| formula | symmetry | case | theory | remark | result | experiment |
|---|---|---|---|---|---|---|
| TlGaBi2 | P4/mmm | - | PBEsol | - | lattice parameter a 4.714 Å; c lattice constant 5.000 Å; crystallographic density Dx 10.34 g/cc; average nearest-neighbor distance 3.333 Å | - |
| Fe2AsCl | - | ultrathin sheet, -1.6% uniaxial strain along the shortest lattice vector | PBEsol | - | net magnetic moment μ 1.2 Bohr magnetons per atom | - |
| Mn3Fe4Co intermetallic | #12 | - | MEAM (force field) | - | G_Hill 69.29 GPa; isotropic Young's modulus in the Voigt–Reuss–Hill (VRH) scheme 183.1 GPa | - |
| MnCl2 (manganese(II) chloride) | #12 | under uniaxial strain of +2% in the [100] direction, other dimensions fixed | rev-vdW-DF2 | - | average nearest-neighbor distance 2.523 Å; minimum first-shell distance around Cl 2.523 Å; longest center-to-vertex distance in the Cl coordination polyhedron 2.555 Å | - |
| ordered InP0.8As0.2 | #160 | +4.5% shear deformation between [0001] and [1-100] | LAK | - | directionally averaged hole effective mass (harmonic mean) 0.204 m_0; ΔE vs. the undeformed cell 4.927 meV/atom; shear stress component 1.287 GPa | - |
| Ba2AlTaO6 | P4/mmm | - | PBEsol | - | atomic volume 13 A^3/atom | - |
| Ru7Pt3 | Amm2 | +2.4% uniaxial strain along [001] | PBEsol | - | longest center-to-vertex distance in the Pt coordination polyhedron 2.857 Å; mean transverse normal strain -0.608 % | - |
| PbSnO3 (lead metastannate) | #38 | - | SevenNet-l3i5 (machine-learned potential) | - | formation energy from the elements -1.4 eV/atom | - |
| strontium lutetium manganese oxide (SrLuMn4O7) | #9 | - | r2SCAN | - | net magnetic moment μ 0.1 Bohr magnetons per atom | - |
| MgZrO3 (magnesium zirconate) | #38 | - | SevenNet-l3i5 (machine-learned potential) | - | formation energy from the elements -2.7 eV/atom | - |
| SnSi2Ge3 | #119 | - | LDA | - | B0 74 GPa | - |
| Hf2Ti2VN5 | Imm2 | - | PBEsol | doubtful | maximum spin magnetic moment on a single atom 0.292 Bohr magnetons | - |
| HfSe2 (hafnium diselenide) | - | ultrathin sheet, lattice parameters set to HfS2 values | HSEsol | - | electron affinity (EA) 5.0 eV | - |
| LiCaAlF6 (LiCAF) | #162 | - | PBE | - | crystallographic density Dx 2.669 g/cc; average nearest-neighbor distance 1.959 Å; lattice parameter a 5.138 Å; c lattice constant 10.23 Å | LiCaAlF6 (trigonal, P-31c): density 2.99 g/cm³ (300 K) |
| ordered In0.5Ga0.5S | - | ultrathin sheet, -0.5% in-plane biaxial strain | PBEsol | - | average nearest-neighbor distance 2.428 Å; vertical height h between the lowest and highest atoms 4.944 Å; minimum first-shell distance around Ga 2.376 Å; longest center-to-vertex distance in the Ga coordination polyhedron 2.605 Å | - |
| InGaS3 | R3c | +0.8% biaxial strain in the (0001) plane | PBE | - | relative change in the (0001) interplanar spacing -0.570 % | - |
| hafnium tungsten silicide (HfW3Si4) | #25 | - | BLYP | - | mean density of states in a window of roughly ±0.2 eV centred on EF 0.406 states/eV per atom | - |
| TiTaRu2 intermetallic | #123 | under 2 GPa pressure | MACE-MPA-0 (machine-learned potential) | - | atomic volume 15 A^3/atom | - |
| NaCl-type tin antimonide | - | under uniaxial strain of +1% in the [001] direction, other dimensions fixed | PBEsol | without LO-TO splitting | highest Γ-point phonon frequency 90 cm^-1 | - |
| barium lead tin oxide (BaPb2Sn3O9) | #123 | +3% (001) biaxial strain | MACE-MPA-0 (machine-learned potential) | - | atomic volume 15 A^3/atom | - |
| Fe2Ni intermetallic | #227 | - | PBEsol | - | net magnetic moment μ 1.5 Bohr magnetons per atom | - |
| fcc nickel | - | FM state | PBEsol | - | mean density of states in a window of roughly ±0.4 eV centred on EF 1.527 states/eV per atom; spin polarization around the Fermi energy -65.61 %; maximum spin magnetic moment on a single atom 0.628 Bohr magnetons | Ni (Fm-3m): ordered moment 0.6 μB (for Ni, reduced to saturation at 0 K) |
| potassium sodium aluminum telluride (KNaAl2Te4) | #97 | under uniaxial strain of -3% in the [001] direction | vdW-DF-cx | - | calculated Eg (direct) 1.569 eV | - |
| gold chromium manganese oxide (AuCr2MnO4) | #12 | - | PBE | - | crystallographic density Dx 7.331 g/cc; average nearest-neighbor distance 1.993 Å; lattice parameter a 12.19 Å; length of lattice vector b 3.037 Å; c lattice constant 5.192 Å; angle between the a and c axes of the conventional cell 98.14 ° | - |